* ordered PbS$_{0.2}$Te$_{0.8}$ (#71): HSE12 calculated band gap 1.12 eV
* Mg$_5$Y(10$\bar{1}$0) slab (#155), d$_{slab}$ = 4.8 Å: DFT-HSE06 (remark: doubtful: it includes the strain energy of another functional's geometry) surface formation energy 0.74 J/m2
* ScTiIrCo (#216): GAM density of states N(E) averaged over approximately E$_F$ ± 0.4 eV 0.585 states/eV per atom, spin polarization near the Fermi level 36.59 %, largest single-site spin moment (m$_{max}$) 1.276 μB
* SrRh$_2$SiGe (#107): DFT-PBEsol density of states N(E) averaged over approximately E$_F$ ± 0.4 eV 0.353 states/eV per atom
* delta-chromium, Ni on a lattice site (Ni$_{Cr}$) (14-fold site), on 1 of 32 sublattice sites: DFT-r2SCAN substitution energy E$_{sub}$ 0.78 eV
* tin disulfide (SnS$_2$) (#166), Be replacing Sn (Be$_{Sn}$) (site 2 of 2), on 1 of 12 sublattice sites: HSE06+D3(BJ) calculated largest energy gap near the Fermi level 1.905 eV, calculated gap between the highest occupied and lowest unoccupied levels 1.905 eV [expt.: undoped SnS2 (2H polytype, hexagonal layered, P-3m1): band gap 2.48 eV (single crystal, 0 K, FTIR optical absorption)]
* La$_4$AgZn$_2$Al (#166), Sn replacing Al (Sn$_{Al}$), on 1 of 4 sublattice sites: DFT-HSE06 substitution energy E$_{sub}$ -0.80 eV
* MgZn$_6$O$_7$ (#8), Ag replacing Zn (Ag$_{Zn}$) (site 3 of 6), on 1 of 18 sublattice sites: optPBE-vdW total spin magnetic moment of the cell 0.999 μB, largest single-site spin moment (m$_{max}$) 0.255 μB
* Zr4NbPd3 (P4/mmm), (110) surface, 12.0 Å film: DFT-PBEsol surface formation energy 1.75 J/m2
* Sr$_5$Ga$_2$Bi (#69), Zn replacing Ga (Zn$_{Ga}$), on 1 of 8 sublattice sites: PET-OMat-S (machine-learned potential) substitution energy E$_{sub}$ 0.56 eV
* IrZn$_2$Ge(0001) slab (#194), d$_{slab}$ = 16.4 Å: HISS density of states N(E) averaged over approximately E$_F$ ± 0.2 eV 0.151 states/eV per atom
* Ta$_2$Co$_3$ (#43): DFT-r2SCAN density of states N(E) averaged over approximately E$_F$ ± 0.4 eV 0.830 states/eV per atom
* KCrC4H4O10 (C2/m), neutral Cr interstitial, 40-atom cell: DFT (LDA) total spin magnetic moment of the cell 8 μB, largest single-site spin moment (m$_{max}$) 3.495 μB
* Ir$_2$AuZn$_3$(110) slab (#123), d$_{slab}$ = 6.5 Å: r2SCAN+SOC density of states N(E) averaged over approximately E$_F$ ± 0.2 eV 0.623 states/eV per atom
* SrFeRhAs$_2$ (#119), Sn replacing As (Sn$_{As}$), doped with 25% tin: vdW-DF3-opt2 density of states N(E) averaged over approximately E$_F$ ± 0.4 eV 0.624 states/eV per atom
* Ba$_4$Hg$_2$As$_3$P (#8): MS1 (remark: doubtful: it includes the strain energy of another functional's geometry) enthalpy of formation -1.00 eV/atom